Simulation summary

Formula	Symmetry	Case	Method	Remark	Atomic volume [A^3/atom]	expt.
In4PAs2Sb	Aem2, #39	-	DFT-PBE	-	30.4	-
FePTe3	C2/m, #12	-	r2SCAN+rVV10	doubtful: it relaxed to a cell whose proportions differ from the given one's by over 8%	25.3	-
RuCo2Cu	C2/m	+3.6% uniaxial strain along [010]	DFT-PBEsol	not the ground state	11.5	-
Re4S5Se3	P3m1	-	PBE+D3(BJ)	-	17.6	-
Ba2CeMoS6	P4/mmm	-	DFT-PBEsol	-	25.1	-
wurtzite InN	P63mc	-	PBE+D3(BJ)	-	15.8	volume = 15.39 Å³/atom (diffraction)
wurtzite indium arsenide	-	-	MACE-MPA-0 (machine-learned potential)	-	29.7	InAs (F-43m): volume = 27.79 Å³/atom (diffraction)
LiBiBr4	C2/m, #12	-	PBE+D3(BJ)	-	29.7	-
ZrNb2N3	Immm, #71	-	DFT-PBE	-	11.2	-
TiW	Cmmm, #65	-	EAM (force field)	-	16.8	-
zinc-blende GaSb	F-43m	-	DFT (LDA)	-	27.8	-
TiMo2TaTe8	Pmm2	-	r2SCAN+rVV10	-	26.3	-
t-lanthanum vanadate	-	-	PET-OMat-S (machine-learned potential)	-	15.6	LaVO4 (P21/c): volume = 13.91 Å³/atom (diffraction)
InAlAsP	R3m, #160	-	DFT-PBEsol	-	24.0	-
luzonite-type AlGa3As4	-	-	DFT-PBE	-	23.7	-
HfSn3O8	Pmmm, #47	-	PET-OMat-S (machine-learned potential)	-	12.7	-
Ga2In3AlN6	Amm2, #38	-	GFN1-xTB (tight binding)	-	12.4	-
HfTi3N4	Pm-3m, #221	-	MACE-MPA-0 (machine-learned potential)	-	10.2	-
zincblende gallium phosphide	F-43m, #216	-	DFT (r2SCAN)	-	20.2	volume = 20.24 Å³/atom (diffraction)
alpha-manganese telluride	-	-	DFT-PBE	not the ground state	22.8	volume = 25.08 Å³/atom (diffraction)
Ca6CoNiTi2O12	R32, #155	-	DFT-PBEsol	-	11.6	-
Ta2VC3	C2/c, #15	-	PET-OMat-S (machine-learned potential)	-	10.6	-
AlB3As4	P-43m, #215	(001)-plane biaxial strain: -4.5%	GFN1-xTB (tight binding)	-	14.3	-
Zr3PtS8	R-3m	-	PET-OMat-S (machine-learned potential)	-	22.7	-